Relaxed structures from a DFT study of Ni on Mg's site in MgF2 (P42/mnm)

They can include metastable forms and reference structures, such as a clean host or a free molecule. Learned potentials proposed many of the starting structures, and made any amorphous part.

A periodic cell (F52Mg25Ni, charge +1, net moment 1 μB), relaxed in HSE06 with forces of up to 0.20 eV/Å left:
78
Lattice="9.2388 0 -3.0447 0 4.6194 -9.1341 4.6194 9.2388 0" pbc="T T T"
F 8.378 5.487 -10.763
Mg 6.907 6.963 -10.672
F 10.165 8.315 -10.68
F 8.362 10.146 -10.661
F 10.175 12.959 -10.677
Mg 11.536 11.536 -10.617
F 6.049 6.008 -9.163
F 10.633 6.018 -9.159
F 7.862 7.811 -9.163
F 12.465 12.472 -9.151
Mg 4.636 4.618 -9.144
Mg 9.254 4.61 -9.106
F 1.273 5.894 -9.145
F 3.174 7.796 -9.147
Mg 4.607 9.234 -9.145
Mg 9.257 9.219 -9.136
F 6.02 10.647 -9.148
F 10.644 10.636 -9.122
F 7.84 12.459 -9.148
F 0.896 3.733 -7.671
F 5.535 3.715 -7.618
F 3.695 5.53 -7.639
F 8.333 5.522 -7.621
Mg 2.337 6.945 -7.582
Mg 6.936 6.93 -7.62
F 5.519 8.323 -7.638
F 10.161 8.322 -7.612
F 8.342 10.135 -7.624
F 3.71 10.166 -7.636
F 12.956 10.163 -7.63
Mg 6.96 11.526 -7.628
Mg 11.551 11.556 -7.602
F 3.209 3.235 -6.117
F 7.853 3.209 -6.077
Mg 4.619 4.631 -6.102
Mg 9.236 4.62 -6.087
F 6.022 6.027 -6.099
F 10.642 6.016 -6.108
F 7.846 7.84 -6.096
F 3.226 7.852 -6.087
Mg 4.632 9.248 -6.108
Mg 9.249 9.236 -6.093
F 10.66 10.632 -6.078
F 6.015 10.658 -6.117
Mg 2.317 2.312 -4.593
Mg 6.907 2.341 -4.566
F 0.913 3.704 -4.565
F 5.526 3.732 -4.571
F 10.157 3.701 -4.559
F 3.707 5.545 -4.583
F 8.349 5.544 -4.557
Mg 2.314 6.933 -4.575
Mg 6.931 6.937 -4.576
Mg 11.531 6.922 -4.612
F 5.534 8.344 -4.574
F 10.173 8.337 -4.556
F 8.333 10.152 -4.577
F 8.352 0.895 -4.524
F 3.224 3.231 -3.072
Mg 4.611 4.648 -3.059
F 12.595 7.974 -3.051
Mg 9.231 9.249 -3.051
Mg 4.613 9.257 -3.088
F 1.403 1.396 -3.044
F 6.027 1.407 -3.046
F 7.848 3.221 -3.047
Mg 9.261 4.634 -3.05
F 6.007 6.056 -3.032
F 10.694 6.071 -3.048
F 3.234 7.85 -3.036
F 7.818 7.859 -3.032
Mg 2.332 2.331 -1.577
F 3.693 0.908 -1.518
F 5.506 3.721 -1.534
F 3.703 5.553 -1.516
Mg 6.961 6.905 -1.523
F 5.49 8.38 -1.432
Ni 0.005 0.004 -0.008

A periodic cell (F52Mg25Ni, charge +1, net moment 3 μB), relaxed in HSE06:
78
Lattice="9.2388 0 -3.0447 0 4.6194 -9.1341 4.6194 9.2388 0" pbc="T T T"
F 8.362 5.503 -10.734
Mg 6.899 6.966 -10.666
F 10.167 8.318 -10.674
F 8.357 10.138 -10.659
F 10.164 12.953 -10.672
Mg 11.525 11.529 -10.631
F 6.044 6.013 -9.158
F 10.638 6.018 -9.163
F 7.857 7.816 -9.158
F 12.465 12.469 -9.155
Mg 4.635 4.623 -9.144
Mg 9.245 4.62 -9.1
F 1.339 5.958 -9.145
F 3.2 7.823 -9.147
Mg 4.612 9.247 -9.145
Mg 9.257 9.216 -9.136
F 10.644 10.635 -9.122
F 6.022 10.655 -9.148
F 7.839 12.463 -9.148
F 0.887 3.742 -7.687
F 5.534 3.714 -7.618
F 3.703 5.534 -7.636
F 8.328 5.523 -7.614
Mg 6.933 6.933 -7.618
Mg 2.346 6.954 -7.596
F 5.526 8.333 -7.636
F 10.16 8.321 -7.611
F 8.346 10.134 -7.623
F 3.71 10.165 -7.63
F 12.959 10.164 -7.626
Mg 6.968 11.524 -7.631
Mg 11.552 11.556 -7.605
F 3.202 3.239 -6.119
F 7.855 3.201 -6.074
Mg 4.619 4.633 -6.103
Mg 9.236 4.618 -6.086
F 6.022 6.027 -6.098
F 10.64 6.015 -6.108
F 7.846 7.84 -6.097
F 3.228 7.853 -6.086
Mg 4.632 9.249 -6.109
Mg 9.249 9.235 -6.092
F 10.665 10.629 -6.076
F 6.013 10.666 -6.121
Mg 2.316 2.311 -4.59
Mg 6.9 2.343 -4.564
F 0.909 3.703 -4.57
F 5.522 3.733 -4.572
F 10.158 3.702 -4.564
F 3.708 5.546 -4.584
F 8.342 5.534 -4.559
Mg 2.314 6.933 -4.575
Mg 6.935 6.934 -4.577
Mg 11.522 6.913 -4.599
F 5.54 8.344 -4.581
F 10.165 8.333 -4.559
F 8.334 10.154 -4.577
F 8.361 0.886 -4.508
F 3.224 3.232 -3.073
Mg 4.61 4.651 -3.059
F 12.529 7.909 -3.05
Mg 4.622 9.247 -3.094
Mg 9.233 9.245 -3.051
F 1.403 1.399 -3.04
F 6.029 1.404 -3.047
F 7.846 3.212 -3.047
Mg 9.255 4.62 -3.05
F 10.667 6.044 -3.048
F 6.011 6.051 -3.037
F 3.229 7.85 -3.032
F 7.824 7.854 -3.037
Mg 2.343 2.339 -1.563
F 3.704 0.914 -1.523
F 5.511 3.729 -1.536
F 3.701 5.55 -1.521
Mg 6.969 6.901 -1.528
F 5.505 8.365 -1.461
Ni 0.005 0.004 -0.008

A periodic cell (F52Mg25Ni, charge +2), relaxed in DD-RSH-CAM with forces of up to 0.31 eV/Å left:
78
Lattice="9.2388 0 -3.0447 0 4.6194 -9.1341 4.6194 9.2388 0" pbc="T T T"
F 8.422 5.442 -10.9
Mg 6.826 7.037 -10.677
F 10.183 8.297 -10.681
F 8.409 10.098 -10.651
F 10.169 12.959 -10.674
Mg 11.503 11.514 -10.583
F 6.062 6.021 -9.184
F 10.627 6.001 -9.181
F 3.154 7.784 -9.156
F 7.862 7.782 -9.183
F 6.056 10.639 -9.151
F 7.864 12.425 -9.153
F 12.473 12.481 -9.16
Mg 4.645 4.622 -9.149
F 1.227 5.847 -9.141
Mg 9.291 9.172 -9.13
Mg 4.587 9.26 -9.145
F 10.66 10.626 -9.092
Mg 9.24 4.621 -9.048
F 5.446 13.039 -7.855
F 3.701 5.533 -7.653
F 5.507 8.341 -7.655
Mg 7.047 11.449 -7.653
F 5.533 3.724 -7.612
F 8.328 5.511 -7.603
Mg 6.928 6.936 -7.618
Mg 2.371 6.961 -7.567
F 10.172 8.304 -7.601
F 8.39 10.085 -7.624
F 3.705 10.172 -7.635
F 12.972 10.17 -7.631
Mg 11.548 11.558 -7.582
F 3.178 3.239 -6.157
F 6.021 10.685 -6.157
Mg 9.23 4.611 -6.069
Mg 4.603 4.655 -6.116
F 6.021 6.043 -6.1
F 10.644 6.015 -6.12
F 7.847 7.825 -6.095
F 3.223 7.852 -6.076
Mg 9.265 9.213 -6.079
Mg 4.637 9.256 -6.127
F 7.847 3.181 -6.038
F 10.691 10.628 -6.038
Mg 2.319 2.309 -4.614
F 0.896 3.696 -4.564
F 10.163 3.696 -4.56
F 5.479 3.783 -4.571
F 3.696 5.564 -4.595
Mg 2.315 6.934 -4.576
Mg 6.94 6.932 -4.578
Mg 11.495 6.905 -4.63
F 5.54 8.357 -4.593
F 8.335 10.143 -4.583
Mg 6.82 2.419 -4.542
F 8.361 5.526 -4.54
F 10.167 8.335 -4.542
F 8.422 0.827 -4.332
F 3.208 3.241 -3.105
Mg 4.577 4.696 -3.065
Mg 4.628 9.246 -3.148
F 1.395 1.387 -3.034
F 6.005 1.443 -3.042
F 7.813 3.228 -3.044
Mg 9.281 4.608 -3.05
F 6.007 6.086 -3.012
F 10.713 6.083 -3.04
F 7.806 7.846 -3.011
F 3.241 7.866 -3.014
F 12.635 8.018 -3.048
Mg 9.223 9.246 -3.046
Mg 2.367 2.355 -1.614
F 3.698 0.91 -1.521
F 5.458 3.769 -1.544
F 3.684 5.57 -1.514
Mg 7.042 6.83 -1.517
F 5.446 8.424 -1.294
Ni 4.625 9.236 -0.006

A periodic cell (F52Mg25Ni, net moment 2 μB), relaxed in DD-RSH-CAM:
78
Lattice="9.2388 0 -3.0447 0 4.6194 -9.1341 4.6194 9.2388 0" pbc="T T T"
Mg 6.925 6.935 -10.655
F 10.148 8.335 -10.655
F 8.341 10.139 -10.656
F 10.145 12.955 -10.654
F 8.328 5.53 -10.632
Mg 11.547 11.545 -10.648
Mg 4.62 4.619 -9.134
Mg 9.241 4.619 -9.128
F 1.419 6.039 -9.134
F 6.022 6.028 -9.133
F 10.647 6.027 -9.133
F 3.215 7.831 -9.134
F 7.834 7.835 -9.132
Mg 4.619 9.24 -9.133
Mg 9.243 9.235 -9.133
F 6.03 10.644 -9.135
F 10.645 10.644 -9.129
F 7.837 12.448 -9.134
F 12.454 12.451 -9.132
F 0.915 3.708 -7.587
F 5.525 3.716 -7.612
F 3.717 5.523 -7.611
F 8.336 5.524 -7.608
Mg 2.316 6.932 -7.605
Mg 6.931 6.929 -7.611
F 5.525 8.335 -7.612
F 10.147 8.335 -7.61
F 3.716 10.141 -7.61
F 8.339 10.138 -7.611
F 12.956 10.143 -7.614
Mg 6.937 11.542 -7.613
Mg 11.551 11.549 -7.609
F 3.219 3.211 -6.09
F 7.832 3.217 -6.088
Mg 4.621 4.62 -6.09
Mg 9.24 4.619 -6.089
F 6.026 6.026 -6.089
F 10.644 6.024 -6.092
F 3.218 7.833 -6.086
F 7.837 7.832 -6.089
Mg 4.623 9.238 -6.089
Mg 9.242 9.238 -6.088
F 6.03 10.641 -6.091
F 10.643 10.647 -6.089
Mg 2.313 2.308 -4.57
Mg 6.926 2.315 -4.566
F 0.907 3.714 -4.564
F 5.525 3.719 -4.567
F 10.147 3.716 -4.568
F 3.716 5.523 -4.568
F 8.338 5.523 -4.565
Mg 2.312 6.929 -4.567
Mg 6.932 6.928 -4.567
Mg 11.547 6.925 -4.573
F 5.527 8.334 -4.569
F 10.146 8.334 -4.568
F 8.339 10.141 -4.566
F 12.948 10.15 -4.591
F 1.41 1.406 -3.047
F 6.026 1.41 -3.044
F 3.218 3.213 -3.05
F 7.833 3.213 -3.043
Mg 4.62 4.622 -3.046
Mg 9.243 4.617 -3.045
F 6.029 6.023 -3.046
F 10.648 6.026 -3.043
F 3.216 7.83 -3.045
F 7.84 7.83 -3.045
F 12.443 7.818 -3.043
Mg 4.622 9.239 -3.049
Mg 9.244 9.238 -3.044
F 3.717 0.902 -1.524
Mg 2.316 2.313 -1.53
F 5.521 3.719 -1.523
F 3.716 5.522 -1.523
Mg 6.938 6.922 -1.523
F 5.536 8.327 -1.546
Ni 0.001 0 0

A periodic cell (F52Mg25Ni, charge -1, net moment 1 μB), relaxed in DD-RSH-CAM:
78
Lattice="9.2388 0 -3.0447 0 4.6194 -9.1341 4.6194 9.2388 0" pbc="T T T"
F 8.342 10.132 -10.656
Mg 11.546 11.549 -10.656
Mg 6.908 6.943 -10.628
F 10.132 8.336 -10.638
F 10.137 12.959 -10.637
F 8.219 5.637 -10.341
Ni 0.002 4.619 -9.134
Mg 4.6 4.631 -9.13
Mg 9.232 4.626 -9.119
F 10.667 6.039 -9.108
F 1.492 6.102 -9.134
F 5.943 6.078 -9.09
F 3.242 7.865 -9.133
F 7.778 7.91 -9.092
Mg 9.226 9.245 -9.125
Mg 4.628 9.257 -9.133
F 6.037 10.647 -9.139
F 10.634 10.64 -9.132
F 12.44 12.428 -9.111
F 7.836 12.451 -9.137
F 5.518 3.72 -7.618
F 3.713 5.514 -7.589
F 8.332 5.535 -7.564
Mg 2.309 6.931 -7.611
Mg 6.924 6.932 -7.609
F 10.132 8.338 -7.612
F 5.521 8.351 -7.602
F 3.719 10.142 -7.605
F 12.953 10.137 -7.636
F 8.337 10.159 -7.604
Mg 11.546 11.544 -7.611
Mg 6.918 11.568 -7.606
F 0.949 3.675 -7.44
F 3.247 3.196 -6.068
F 7.812 3.234 -6.103
Mg 4.63 4.61 -6.087
Mg 9.238 4.616 -6.086
F 6.028 6.021 -6.088
F 10.649 6.019 -6.088
F 3.214 7.838 -6.09
F 7.835 7.836 -6.09
Mg 4.625 9.241 -6.093
Mg 9.233 9.247 -6.092
F 6.051 10.623 -6.075
F 10.616 10.662 -6.11
F 12.913 10.182 -4.738
Mg 2.317 2.313 -4.567
Mg 6.944 2.29 -4.572
F 5.526 3.698 -4.574
F 10.144 3.716 -4.573
F 3.731 5.519 -4.566
F 8.342 5.507 -4.576
Mg 2.312 6.929 -4.567
Mg 6.939 6.925 -4.569
Mg 11.554 6.926 -4.568
F 5.531 8.322 -4.614
F 10.15 8.343 -4.59
F 8.345 10.137 -4.56
F 0.91 3.72 -4.542
F 1.423 1.429 -3.067
Mg 4.636 4.612 -3.053
F 6.085 5.947 -3.086
F 3.196 7.819 -3.07
F 7.92 7.78 -3.088
Mg 4.631 9.232 -3.059
F 6.027 1.406 -3.041
F 3.229 3.218 -3.046
F 7.826 3.211 -3.039
Mg 9.235 4.6 -3.046
F 10.621 5.993 -3.045
F 12.371 7.755 -3.044
Mg 9.263 9.227 -3.048
F 5.644 8.22 -1.838
Mg 6.954 6.915 -1.55
F 3.726 0.899 -1.542
Mg 2.317 2.308 -1.523
F 5.521 3.726 -1.522
F 3.731 5.521 -1.54

A periodic cell (F52Mg25Ni, charge -2), relaxed in DD-RSH-CAM with forces of up to 0.22 eV/Å left:
78
Lattice="9.2388 0 -3.0447 0 4.6194 -9.1341 4.6194 9.2388 0" pbc="T T T"
F 8.379 10.15 -10.681
Mg 6.904 6.995 -10.628
F 10.146 8.352 -10.632
Mg 11.671 11.63 -10.621
F 10.151 12.961 -10.623
F 8.274 5.819 -10.282
Mg 9.188 4.653 -9.154
F 3.269 7.875 -9.156
F 6.159 10.527 -9.153
Mg 4.6 4.63 -9.127
F 10.662 6.048 -9.092
F 1.526 6.137 -9.144
F 5.939 6.089 -9.09
F 7.742 7.99 -9.068
Mg 4.611 9.287 -9.106
Mg 9.243 9.265 -9.14
F 10.639 10.659 -9.112
F 7.883 12.413 -9.148
F 7.756 3.27 -8.895
Ni 4.445 12.836 -8.577
F 5.472 3.709 -7.591
F 3.727 5.52 -7.577
F 8.334 5.58 -7.551
Mg 2.29 6.91 -7.63
Mg 6.915 6.946 -7.616
Mg 11.541 6.928 -7.632
F 5.516 8.341 -7.58
F 10.124 8.345 -7.614
F 12.939 10.119 -7.619
F 8.364 10.166 -7.598
Mg 6.964 11.529 -7.617
F 3.619 9.989 -7.543
Mg 11.508 11.516 -7.546
F 1.209 3.815 -7.425
F 7.749 3.293 -6.08
Mg 4.621 4.61 -6.077
Mg 9.207 4.601 -6.106
F 6.027 6.02 -6.078
F 10.627 5.99 -6.137
F 3.222 7.794 -6.081
F 7.795 7.857 -6.096
Mg 4.606 9.216 -6.061
Mg 9.203 9.25 -6.093
F 6.049 10.618 -6.086
F 10.557 10.673 -6.073
F 3.279 3.16 -6.041
F 12.874 10.28 -4.842
F 10.041 8.286 -4.651
Mg 2.305 2.314 -4.565
F 0.897 3.723 -4.56
F 5.513 3.708 -4.556
F 10.144 3.736 -4.597
F 3.719 5.51 -4.562
F 8.362 5.536 -4.58
Mg 6.937 6.933 -4.561
Mg 11.482 6.886 -4.645
F 5.527 8.32 -4.589
Mg 6.94 2.308 -4.543
F 8.329 10.133 -4.545
F 12.128 8.009 -3.33
F 1.428 1.428 -3.08
F 6.09 5.937 -3.088
F 10.663 6 -3.054
F 3.174 7.798 -3.102
F 7.93 7.773 -3.084
Mg 9.292 9.209 -3.05
F 6.009 1.431 -3.029
F 3.217 3.221 -3.043
F 7.802 3.278 -3.037
Mg 4.623 4.617 -3.045
Mg 9.271 4.607 -3.05
Mg 4.613 9.236 -2.982
F 5.667 8.211 -1.84
F 3.744 0.89 -1.554
F 3.712 5.529 -1.551
Mg 2.304 2.285 -1.515
F 5.495 3.737 -1.521
Mg 6.964 6.912 -1.548

A periodic cell (F52Mg25Ni, charge -2), relaxed in DD-RSH-CAM:
78
Lattice="9.2388 0 -3.0447 0 4.6194 -9.1341 4.6194 9.2388 0" pbc="T T T"
F 8.36 10.141 -10.682
Mg 11.662 11.634 -10.677
Mg 6.923 6.949 -10.639
F 10.143 8.345 -10.638
F 10.132 12.948 -10.611
F 8.267 5.684 -10.382
F 3.269 7.855 -9.151
F 6.158 10.528 -9.153
Mg 4.599 4.624 -9.126
Mg 9.241 4.643 -9.15
F 1.522 6.126 -9.135
F 5.954 6.072 -9.101
F 10.631 6.107 -9.068
F 7.783 7.924 -9.094
Mg 4.611 9.285 -9.11
Mg 9.245 9.264 -9.149
F 10.642 10.667 -9.14
F 7.869 12.424 -9.146
F 7.789 3.264 -8.96
Ni 4.546 12.994 -8.732
F 5.487 3.714 -7.598
F 3.737 5.525 -7.574
F 8.335 5.567 -7.566
Mg 2.293 6.908 -7.614
Mg 6.914 6.936 -7.621
Mg 11.544 6.946 -7.618
F 5.518 8.337 -7.585
F 10.127 8.37 -7.614
F 12.941 10.123 -7.614
F 8.346 10.167 -7.619
Mg 11.522 11.53 -7.585
Mg 6.947 11.556 -7.598
F 3.615 9.987 -7.55
F 1.343 3.918 -7.316
F 7.759 3.282 -6.095
Mg 4.628 4.601 -6.073
Mg 9.209 4.602 -6.106
F 6.028 6.017 -6.076
F 10.624 5.994 -6.132
F 3.237 7.797 -6.071
F 7.773 7.861 -6.11
Mg 4.613 9.227 -6.062
Mg 9.18 9.266 -6.105
F 6.056 10.618 -6.067
F 10.569 10.674 -6.093
F 3.341 3.116 -6.008
F 12.885 10.271 -4.811
F 9.972 8.259 -4.687
Mg 6.936 2.304 -4.556
F 10.138 3.728 -4.595
F 3.718 5.507 -4.56
F 8.35 5.529 -4.581
Mg 6.938 6.936 -4.563
Mg 11.457 6.896 -4.631
F 5.52 8.317 -4.567
Mg 2.314 2.304 -4.55
F 0.911 3.717 -4.543
F 5.533 3.722 -4.542
F 8.329 10.129 -4.532
F 11.959 8.067 -3.293
F 1.43 1.414 -3.065
F 6.067 5.966 -3.082
F 10.644 5.976 -3.052
F 3.174 7.81 -3.084
F 7.892 7.787 -3.063
Mg 9.298 9.192 -3.054
F 6.002 1.427 -3.041
F 3.222 3.218 -3.035
F 7.811 3.252 -3.037
Mg 4.625 4.617 -3.03
Mg 9.257 4.596 -3.049
Mg 4.612 9.235 -2.975
F 5.609 8.227 -1.728
F 3.742 0.886 -1.549
Mg 2.307 2.285 -1.513
F 5.514 3.727 -1.517
F 3.701 5.531 -1.547
Mg 6.949 6.913 -1.535

A periodic cell (F52Mg25Ni, charge +1, net moment 1 μB), relaxed in DD-RSH-CAM:
78
Lattice="9.2388 0 -3.0447 0 4.6194 -9.1341 4.6194 9.2388 0" pbc="T T T"
F 8.388 5.483 -10.778
Mg 6.898 6.97 -10.678
F 10.163 8.323 -10.679
F 8.372 10.136 -10.663
F 10.166 12.962 -10.675
Mg 11.536 11.538 -10.614
F 6.052 6.023 -9.165
F 10.639 6.02 -9.157
F 7.849 7.807 -9.165
Mg 4.637 4.622 -9.145
Mg 9.253 4.611 -9.11
F 1.273 5.9 -9.146
F 3.164 7.788 -9.147
Mg 4.607 9.238 -9.143
Mg 9.256 9.218 -9.136
F 6.029 10.648 -9.147
F 10.652 10.64 -9.123
F 7.841 12.453 -9.148
F 12.463 12.466 -9.148
F 5.504 12.973 -7.687
F 5.528 3.725 -7.618
F 3.702 5.529 -7.639
F 8.341 5.516 -7.624
Mg 2.335 6.944 -7.58
Mg 6.935 6.931 -7.619
F 5.512 8.333 -7.635
F 10.155 8.327 -7.614
F 8.353 10.125 -7.623
F 3.713 10.158 -7.632
F 12.962 10.158 -7.624
Mg 6.968 11.519 -7.634
Mg 11.548 11.556 -7.604
F 3.202 3.224 -6.119
F 7.841 3.205 -6.077
Mg 4.616 4.633 -6.103
Mg 9.236 4.618 -6.089
F 6.027 6.035 -6.099
F 10.648 6.022 -6.108
F 3.22 7.845 -6.087
F 7.84 7.832 -6.096
Mg 4.631 9.249 -6.106
Mg 9.252 9.234 -6.092
F 10.666 10.643 -6.076
F 6.027 10.662 -6.118
Mg 2.32 2.311 -4.591
Mg 6.899 2.348 -4.561
F 0.906 3.71 -4.571
F 5.515 3.742 -4.572
F 10.155 3.709 -4.562
F 3.713 5.54 -4.581
F 8.356 5.534 -4.56
Mg 2.314 6.934 -4.575
Mg 6.933 6.936 -4.576
Mg 11.534 6.923 -4.615
F 10.165 8.338 -4.556
F 5.527 8.351 -4.571
F 8.339 10.142 -4.577
F 8.364 0.894 -4.508
F 3.215 3.227 -3.071
Mg 4.612 4.649 -3.058
Mg 9.261 4.63 -3.052
Mg 9.231 9.245 -3.05
Mg 4.614 9.256 -3.086
F 1.405 1.401 -3.047
F 6.027 1.415 -3.047
F 7.838 3.22 -3.048
F 6.019 6.059 -3.03
F 10.704 6.079 -3.048
F 3.229 7.848 -3.038
F 7.816 7.844 -3.03
F 12.595 7.968 -3.049
Mg 2.331 2.329 -1.58
F 3.702 0.905 -1.52
F 5.496 3.732 -1.532
F 3.705 5.544 -1.516
Mg 6.97 6.897 -1.517
F 5.48 8.384 -1.417
Ni 0.005 0.004 -0.008

A periodic cell (F52Mg25Ni, charge +1, net moment 3 μB), relaxed in DD-RSH-CAM:
78
Lattice="9.2388 0 -3.0447 0 4.6194 -9.1341 4.6194 9.2388 0" pbc="T T T"
F 8.375 5.489 -10.754
Mg 6.893 6.971 -10.669
F 10.163 8.324 -10.672
F 8.365 10.131 -10.661
F 10.156 12.958 -10.669
Mg 11.528 11.534 -10.633
F 6.048 6.026 -9.159
F 10.644 6.02 -9.161
F 7.846 7.813 -9.16
F 12.465 12.463 -9.155
Mg 4.635 4.625 -9.144
Mg 9.245 4.622 -9.101
F 1.336 5.95 -9.144
F 3.189 7.812 -9.147
Mg 4.611 9.249 -9.145
Mg 9.258 9.217 -9.136
F 10.653 10.641 -9.127
F 6.03 10.659 -9.147
F 7.836 12.456 -9.148
F 0.875 3.757 -7.711
F 5.528 3.722 -7.617
F 3.71 5.53 -7.634
F 8.337 5.517 -7.615
Mg 2.342 6.95 -7.597
Mg 6.933 6.933 -7.617
F 5.518 8.341 -7.636
F 10.155 8.327 -7.613
F 8.355 10.127 -7.622
F 3.714 10.159 -7.63
F 12.966 10.156 -7.621
Mg 6.975 11.518 -7.634
Mg 11.55 11.556 -7.609
F 3.195 3.228 -6.119
F 7.845 3.195 -6.074
Mg 4.617 4.634 -6.104
Mg 9.237 4.617 -6.085
F 6.028 6.033 -6.098
F 10.648 6.023 -6.105
F 3.22 7.844 -6.09
F 7.84 7.834 -6.097
Mg 4.631 9.25 -6.11
Mg 9.251 9.233 -6.091
F 10.673 10.639 -6.075
F 6.023 10.672 -6.121
Mg 2.318 2.312 -4.586
Mg 6.893 2.349 -4.561
F 0.902 3.711 -4.574
F 5.512 3.74 -4.573
F 10.153 3.708 -4.565
F 3.713 5.54 -4.581
F 8.35 5.526 -4.559
Mg 2.315 6.934 -4.575
Mg 6.935 6.934 -4.578
Mg 11.526 6.918 -4.598
F 10.158 8.337 -4.56
F 5.531 8.351 -4.579
F 8.339 10.145 -4.577
F 8.374 0.872 -4.484
F 3.215 3.226 -3.068
Mg 4.61 4.65 -3.058
F 12.532 7.917 -3.05
Mg 4.623 9.245 -3.094
Mg 9.233 9.242 -3.051
F 1.403 1.404 -3.04
F 6.032 1.411 -3.047
F 7.838 3.208 -3.048
Mg 9.257 4.618 -3.05
F 6.021 6.054 -3.035
F 10.679 6.055 -3.048
F 3.224 7.847 -3.034
F 7.82 7.842 -3.036
Mg 2.339 2.333 -1.562
F 3.712 0.909 -1.525
F 5.503 3.736 -1.534
F 3.705 5.543 -1.522
Mg 6.975 6.896 -1.526
F 5.493 8.379 -1.441
Ni 0.005 0.004 -0.008
